L12 Ag3In by RPBE => unit-cell edge length a 4.299 Å; vs observed: a = 4.144 Å (diffraction)
F on O's site in a stack of amorphous SiO2 between Mo(110) electrodes with 1.8 more O per nm², 3.2 Å from the electrode's outer plane at interface 1, in the amorphous SiO2, at a site bonded to 2 Mo + 1 Si, 8.9×10¹³ per cm² by r²SCAN (remark: one site in one model; the defect moves or rebonds away from this site; includes another atom's leaving its site) => defect-induced gain in Bader electrons of the electrode -0.17, shortest bond length of the F atom, to Si 1.61 Å, Bader charge on F -0.89 e
MoC [P-6m2], Cu migration by the interstitial mechanism by HSE06 on r2SCAN geometries (remark: not checked against measurements; a hybrid on so coarse a k-mesh is unreliable in a metal) => Em in the (001) plane 2.83 eV
methylated a-SiO2 representing SiOCH, with surface densities of 2.8 nm⁻² for Si-CH3 and 1.4 nm⁻² for OH, reaction O-[C4H12NSi]* + RuCp2 → O-Ru(C5H5)* + [C4H12NSi]C5H5 (RuCp2 = bis(cyclopentadienyl)ruthenium) at a full inhibitor layer of bis(dimethylamino)dimethylsilane (bound by SiMe2(NMe2)2 + H* → SiC4H12N* + C2H7N; 0.7 per nm²), 1.45 nm² cell, gas at 10 Pa by transition-state theory on HSE06-D3(BJ)//r2SCAN+rVV10 (remark: not checked against measurements; a higher saddle may lie on the way; one patch of a glass that a learned potential made; the slab may have a lower form; with estimated vibrations) => log10 of net reaction events per site per second at 150 °C, disregarding competing reactions -38.6, log10 of net reaction events per site per second at 250 °C, disregarding competing reactions -31.3, log10 of net reaction events per site per second at 350 °C, disregarding competing reactions -26.3
gaseous BF3(OH2)⁻, doublet, in loosely held pieces, anion of: aquatrifluoroboron by ωB97X-D3(BJ) => zero-point vibrational energy (ZPVE) 0.716 eV, lowest harmonic vibrational wavenumber 60 1/cm, maximum harmonic wavenumber ν̃_max 3915 1/cm
missing oxygen atom in amorphous In-Zn oxide with an In-to-Zn atomic ratio of 1:2, 156-atom sample no. 5, Fermi level at the conduction band minimum, against ½O2 by r²SCAN (remark: a learned potential made the glass; not checked against measurements; the neutral vacancy may ionise in a larger cell) => minimum formation energy among the sites for charge 0 2.49 eV
hafnon (HfSiO4), interstitial chlorine atom by DD-RSH-CAM (remark: a lower state may be missing; the guest may have taken a host atom's site; this method missed its lab check) => E(3−/−) - E_VBM 7.18 eV, E_CBM - E(3−/−) 1.68 eV
a-Al2O3 with an OH site density of 7.2 sites/nm², reaction O-H* + Mo(NMe2)4 → O-Mo(NMe2)3* + HNMe2 (Mo(NMe2)4 = tetrakis(dimethylamido)molybdenum) at a full inhibitor layer of (dimethylamino)trimethylsilane (bound by SiMe3(NMe2) + H* → SiC3H9* + C2H7N; 2.7 per nm²), 1.11 nm² cell, gas at 10 Pa by transition-state theory on rev-vdW-DF2//r2SCAN+rVV10 (remark: not checked against measurements; one patch of a glass that a learned potential made; the slab has a lower form; with estimated vibrations) => log10 of net reaction events per site per second at 150 °C, disregarding competing reactions -30.4, log10 of net reaction events per site per second at 250 °C, disregarding competing reactions -25.6, log10 of net reaction events per site per second at 350 °C, disregarding competing reactions -22.3
N on O's site in amorphous InGaZnO4 of low density (4.75 g/cm³), at an O site originally bonded to Ga at 1.81 Å, In at 2.05 Å, In at 2.21 Å by HSE06 (relaxed in HSE06) (remark: a learned potential made the glass; not checked against measurements, and a related check on crystals missed; the RPA puts such levels lower in energy; one site in one model; may include the glass's own relaxation) => E_CBM - E(−/+) 1.28 eV
excess Ru atom in non-crystalline W2N, relaxed from the largest voids, mean over sites by RPBE on r2SCAN geometries (remark: not checked against measurements; a learned potential made the glass) => formation energy in the Ru-rich limit (bulk Ru reference) 0.31 eV
gaseous WOF4(NHMe2), name: (dimethylamine)tetrafluorooxotungsten by binary-encounter-Bethe (BEB) theory on Hartree-Fock orbitals with an ωB97M-V threshold (remark: not checked against measurements; Hartree-Fock's electronic state may differ from DFT's) => peak value of the total electron ionisation cross-section Q_ion 15.1 Å², position of the maximum in the electron ionisation cross-section 104 eV
In-Ga-Zn oxide (amorphous, 3:1:1 metal atomic ratio), O atom (bonded to 3 In and 1 Zn; 3.89 Å from the defect) at interstitial H (charge -1; as H on metal; nearest metals In at 1.8 Å, In at 2.2 Å, Ga at 2.6 Å, In at 2.8 Å and In at 3.4 Å) by LAK on r2SCAN geometries (remark: such values missed their lab check; a learned potential made the glass; usually not the lowest form at this charge; includes a lasting rearrangement of the glass) => C_Q(¹⁷O) 3.35 MHz
electron-impact ion-pair formation of Cu⁺ and O⁻ from gas-phase CuO by PBE0-D3(BJ)//ωB97X-D3(BJ) (remark: not checked against measurements) => minimum energy thermochemically required for the reaction at 0 K 9.33 eV
ligand substitution in aqueous medium ([Zr(OH)4(H2O)2] + C4H6O6 ⇄ [Zr(C4H3O6)(OH)(H2O)3] + 2 H2O), ligand, in any protonation state: L-tartrate by PBE0-D3(BJ)/SMD//B3LYP-D4 with no outer waters (remark: not checked against measurements, and ωB97M-V/SMD's mean absolute error on binding constants is 8.1 log units) => log Keq at 25 °C 10.9
formation of cyclo[CH2CHCHCHCHCH]* and H* from 1,3-cyclohexadiene adsorbed on Rh(111), chd: 1,3-cyclohexadiene by rev-vdW-DF2 (remark: not checked against measurements) => surface reaction energy ΔE, each adsorbate in its own cell -0.62 eV
Si(100)-(2×1):H with one H on each dimer atom, etch step (*Si)2(*SiH)SiH + NH3(g) → (*Si)(*SiH)SiH(NH2) + *SiH (NH3 breaking the Si-Si back bond), 1.18 nm² cell by r2SCAN+rVV10 => change in zero-point energy from the adsorbed state to the transition state -0.11 eV, zero-point contribution to the energy of the transition state above the separated reactants -0.05 eV, ZPE correction to the adsorption energy before reaction 0.06 eV, ZPE correction to the reaction energy (separated reactants → product) -0.03 eV
[Cu(H2PO4)(H2O)3]⁰(aq), roughly tetrahedral, singlet, ligand bound by 1 phosphoryl O, protonated at phosphoryl O ×2; ligand, in any protonation state: phosphate by ωB97M-V/SMD//B3LYP-D4 with no outer waters => IAO charge on Cu 0.73 e, net charge on the H2PO4 ligand from IAO population analysis -0.79 e, mean IAO charge of the aqua ligands 0.02 e, charge of the most positive hydrogen atom in the intrinsic atomic orbital basis 0.436 e
the gas-phase oxidative addition Pt(CH2CHCH2)2 + Si2H6 → Pt(CH2CHCH2)2(SiH3)2 by transition-state theory with Eckart tunneling on r2SCAN-D4//ωB97X-D3(BJ) (remark: the same calculation in ωB97M-V missed its lab check on rates; may be far slower at low pressure) => decadic logarithm of the reaction rate constant in cm³ per molecule per second at 100 °C in the high-pressure limit -20.4, decadic logarithm of the reaction rate constant in cm³ per molecule per second at 200 °C in the high-pressure limit -19.2, decadic logarithm of the reaction rate constant in cm³ per molecule per second at 300 °C in the high-pressure limit -18.4, decadic logarithm of the reaction rate constant in cm³ per molecule per second at 400 °C in the high-pressure limit -17.8
LaAg3Al2 [P6/mmm], r2SCAN structure by HSE06 + Boltzmann transport with a constant relaxation time (remark: the same calculation in r2SCAN missed its lab check on Hall coefficients for a constant mean free path) => weak-field ordinary Hall coefficient at 295 K with the magnetic field along the a axis 0.144 ×10⁻¹⁰ m³/C, low-field ordinary Hall coeff. (295 K, B ∥ c, n-type negative) 5.38 ×10⁻¹⁰ m³/C, low-field ordinary Hall constant at 295 K, averaged over field directions (positive if hole-like) 1.89 ×10⁻¹⁰ m³/C
Mo2CoB2 [Immm], r2SCAN structure, axes a < b < c by PBEsol + Boltzmann transport with a constant mean free path (remark: not checked against measurements) => three-axis average of the transverse orbital MR at a field-mean free path product of 100 T nm 1.5 %, three-axis average of the transverse orbital MR at a field-mean free path product of 1000 T nm 36 %, longitudinal orbital magnetoresistance Δρ/ρ at Bℓ = 100 T nm, averaged over three axes 0.64 %, longitudinal orbital magnetoresistance Δρ/ρ at Bℓ = 1000 T nm, averaged over three axes 17 %
a Si dangling bond (backed by one Ge, one O and one Si) near the interface of HfO2/SiO2 on Si0.75Ge0.25(001) strained to Si, 0.6 Å into the Si0.75Ge0.25 from interface 1, the upper (001) face of Si0.75Ge0.25 against SiO2, total charge -1, reaction: Si-H → H in one of that atom's back bonds by r²SCAN (remark: one path at one site in one model; the end is hardly a minimum; a carrier stays in the bands, so the reacting atoms have another charge; only H's modes are counted, with one too many at the saddle; the same calculation in HSE06 missed its lab check) => ZPE(TS) − ZPE(initial state), H isotope -0.043 eV, ZPE correction to the forward barrier (D) -0.030 eV, ΔZPE of the reverse barrier with hydrogen -0.013 eV, zero-point correction to the reverse barrier with deuterium -0.009 eV, zero-point vibrational energy (ZPVE) correction to the energy of reaction, with H -0.030 eV, zero-point vibrational energy (ZPVE) correction to the energy of reaction, deuterium case -0.021 eV
crystalline InAs (F-43m) containing 6.25 Sn_In impurities per hundred In sites (1.1×10²¹ cm⁻³), periodic array of neutral dopants, at the undoped r2SCAN+rVV10 lattice, no spin-orbit coupling by HSE06 on r2SCAN geometries (remark: not checked against measurements) => VBM shift upon doping, with host-core alignment -0.074 eV, valence-band-edge spectral weight after doping 99 %, proportion of the VBM wavefunction residing on Sn 1.1 %, shift of the conduction band minimum on doping, referenced to the host atomic cores -0.203 eV, CBM spectral weight 97 %, Sn character of the CBM 4.5 %
Pca21-phase HfO2 doped with 6.25% Al and 6.25% Y (cation-site basis) and containing 3.12% compensating O vacancies (O-site basis), stress-free, one quasi-random Hf28Al2Y2O62 cell by r2SCAN+rVV10 (remark: the polar phase is strongly distorted) => volume per cation 33.14 Å³, average anion off-centering along the polar direction, relative to the fluorite sites 0.155 Å
Ge(100)-(2×1), with one H on each dimer atom, Mo atom (in ClMoO2; bonded to 2 O and Cl, and to Ge of the surface) of the adsorbed product of the step Ge-H* + MoO2Cl2 → Ge-MoO2Cl* + HCl, coverage 0.78 per nm² by r2SCAN on r2SCAN+rVV10 geometries (remark: the product may have lower forms) => atoms-in-molecules (AIM) charge on Mo in the ground state 2.07 e
a regular Zn-O bond near the interface of amorphous SiO2 on amorphous InGaZnO4 (model 2), 0.1 Å into the amorphous SiO2 from interface 1, total charge 0, reaction: Zn-O + H2O → Zn-OH + H-O by RPBE (remark: one path at one site in one model; the start is hardly a minimum; not checked against measurements) => initial-state energy relative to the isolated neutral site and gas-phase H2O 1.30 eV
BaAlGeF [P4/nmm], r2SCAN structure by r2SCAN + SOC + Boltzmann transport with a constant relaxation time (remark: the same calculation in r2SCAN missed its lab check on Hall coefficients for a constant mean free path; the mean Hall coefficient's sign depends on the scattering that is assumed; may not be converged; so anisotropic that a polycrystal's value can lie far from the mean; numerically unsure, as it hardly conducts in one direction) => weak-field ordinary Hall coefficient at 295 K with the magnetic field along the a axis -43.2 ×10⁻¹⁰ m³/C, low-field ordinary Hall coeff. (295 K, B ∥ c, n-type negative) -47.7 ×10⁻¹⁰ m³/C, low-field ordinary Hall constant at 295 K, averaged over field directions (positive if hole-like) -44.7 ×10⁻¹⁰ m³/C
Cl-transfer step from adsorbed CH3Cl to the Co(0001) surface, CH3Cl* → CH3* + Cl* by harmonic transition-state theory on RPBE//rev-vdW-DF2 => log10(k_rev/s⁻¹) at 300 °C, per site at unit coverages -0.9, log10 of the reactive sticking coefficient at 300 °C -7.1
Ga2O3 in the amorphous phase, Ga atom (bonded to 4 O; 2.96 Å from the defect) at an O vacancy holding one H (charge +1; as H on metal; the missing O was bonded to 3 Ga; nearest metals Ga at 1.9 Å, Ga at 2.2 Å, Ga at 2.3 Å, Ga at 3.3 Å and Ga at 3.7 Å) by r²SCAN (remark: such values missed their lab check; a learned potential made the glass; the sign means little, as η is near 1) => gallium-71 quadrupolar coupling C_Q -17.2 MHz, electric field gradient asymmetry parameter 0.93
the reaction MoF5(g) + 5/2 H2O(g) → Mo(s) + 5/4 O2(g) + 5 HF(g) by r2SCAN+rVV10//rev-vdW-DF2 (remark: this method missed its lab check, putting depositions too far uphill) => ΔE_elec of reaction 7.06 eV, free energy of reaction, ΔGr, at 200 °C and a partial pressure of 1 bar for each gas 5.34 eV, free energy of reaction, ΔGr, at 300 °C and a partial pressure of 1 bar for each gas 5.01 eV, free energy of reaction, ΔGr, at 400 °C and a partial pressure of 1 bar for each gas 4.68 eV
the reaction Ir(EtCp)* + O* → Ir(cyclo[C(CHCH3)CHCHCHCH])* + OH* on Ir(111) by RPBE//rev-vdW-DF2 => activation barrier with respect to the separately adsorbed reactants 1.28 eV
H at the Σ13 (31-40)[0001] symmetric tilt grain boundary in hcp Ru, one solute atom per 0.83 nm² by r²SCAN (remark: this method missed its lab check) => E_seg,min (from a bulk Ru interstitial site, negative if bound) -0.22 eV
Ru(0001)/a-HfO2/Ru(0001), O atom (bonded to 3 Hf at 2.15 to 2.20 Å and 1 Ru at 2.17 Å; 2.2 Å into the amorphous HfO2 from the electrode's outer plane) in a stack by LAK ΔSCF on r2SCAN geometries (remark: atoms' shifts narrowly missed their lab check; one small model of the interface; the stack has a lower, rebuilt form; the oxide's binding energies are probably too high) => Fermi-level-referenced O 1s binding energy (calibrated with one measured line) 530.16 eV